1. Hf4PtCd, (100) film, about 12 Å thick ({001} on the underlying tetragonal axes), with Nb for the outermost Hf: DFT (PBE) WF 4.06 eV
2. (0001) TaGe₂ surface (P6₂22, No. 180), film thickness 6.7 Å: DFT (PBE) WF 4.51 eV
3. (101̄0) Au₂CuSn₃ surface (P3̄m1, No. 164), film thickness 11.1 Å: DFT (r2SCAN) WF 4.46 eV
4. (001) rock-salt ZrC surface, film thickness 14.0 Å: DFT-LDA WF 4.48 eV; vs experimental value: ZrC (Fm-3m): work function 3.5 eV
5. YCI, Lu substituting for Y in a sheet, 1 in 8: RPBE WF 4.32 eV
6. (112̄0) RuIr surface (P6̄m2, No. 187), film thickness 9.6 Å: DFT (PBEsol) WF 4.87 eV
7. TaW2Mo2 (I4/mmm), (110) surface, 9.0 Å film: DFT (PBE) WF 4.61 eV
8. (111) Mo surface (Im3̄m, No. 229), film thickness 8.2 Å: DFT (PBE) WF 4.04 eV; vs experimental value: work function 4.55 eV (bcc, single crystal, (111) face)
9. PtSSe, substitutional arsenic on the sulfur site (As_{S}) in a sheet, doped with 25% arsenic: DFT (PBEsol) (remark: doubtful) WF 5.69 eV
10. (112̄0) LiCrSSe surface (R3m, No. 160), film thickness 7.2 Å: AM05 WF 4.55 eV
11. (110) half-Heusler ZrCoSb surface, film thickness 6.5 Å: DFT (PBE) WF 3.96 eV
12. B20 NiSi (P213), (001) surface, 8.9 Å film: DFT (r2SCAN) WF 4.80 eV; vs experimental value: NiSi (Pnma): work function 4.82 eV
13. NiFe, (001) thin film, t_film ≈ 9 Å, surface ∥ parent {10-10}_hex, Ru replacing the outermost Fe: DFT (r2SCAN) WF 4.60 eV
14. (100) tetragonal rutile VO₂ surface, film thickness 6.8 Å: RPBE WF 5.50 eV; vs experimental value: VO2 (P21/c): work function 4.81 eV
15. (111) face-centered cubic Zr surface, film thickness 5.1 Å: DFT (PBE) WF 4.11 eV; vs experimental value: Zr (P63/mmc): work function 4.05 eV (photoelectric measurement)
16. Sc2ZnAl (Fm-3m), (110) surface, 9.4 Å film: BLYP WF 2.85 eV
17. (101̄1) Ba₂N surface (R3̄m, No. 166), film thickness 10.1 Å: DFT (r2SCAN) WF 2.01 eV
18. SnO, F substituting for O in a sheet, 5.56% F: DFT-LDA (remark: doubtful) WF 3.04 eV
19. HfSn2 (P6222), (0001) surface, 12.8 Å film: DFT (PBEsol) WF 4.08 eV
20. (112̄0) NbSi₂C₃ surface (P3m1, No. 156), film thickness 9.4 Å: RPBE WF 4.01 eV
21. (100) MnCoSi surface (Pnma, No. 62), film thickness 11.2 Å: BLYP WF 3.37 eV
22. (110) PtNi₃Al₄ surface (P4/mmm, No. 123), film thickness 4.1 Å: DFT (PBEsol) WF 4.87 eV
23. CrB4 (Immm), (110) surface, 4.8 Å film: BLYP (remark: doubtful) WF 4.84 eV
24. (100) TiWNi₄ surface (C2/m, No. 12), film thickness 11.6 Å: DFT (PBEsol) WF 4.98 eV
25. ordered BiSbS₁.₅Te₁.₅, substitutional lead on the antimony site (Pb_{Sb}) (6-fold site) in a sheet, 1 out of 4: DFT (r2SCAN) (remark: doubtful) WF 6.21 eV
26. (110) Sr₂SnBiP₂ surface (P4mm, No. 99), film thickness 12.6 Å: DFT (r2SCAN) WF 3.74 eV
27. PdAu, (112̄0) thin film, t_film ≈ 7 Å, surface ∥ parent {110}_cubic, outermost Pd → Pt: DFT (r2SCAN) WF 5.02 eV
28. (112̄0) RuCo surface (R3̄m, No. 166), film thickness 5.2 Å: DFT (PBEsol) (remark: not the ground state) WF 4.57 eV
29. Fe₂PBr (P4mm, No. 99), ultrathin sheet, 2 ML: PBE+D3(BJ) (remark: doubtful) WF 5.36 eV
30. AuGa, (001) thin film, ~13 Å thick, outermost Ga replaced by Al: DFT (PBE) WF 4.34 eV
31. (010) h-TiAl₂ surface, film thickness 6.0 Å: RPBE WF 3.90 eV
32. (110) TiHfCN surface (P4/mmm, No. 123), film thickness 4.5 Å: DFT (r2SCAN) WF 2.63 eV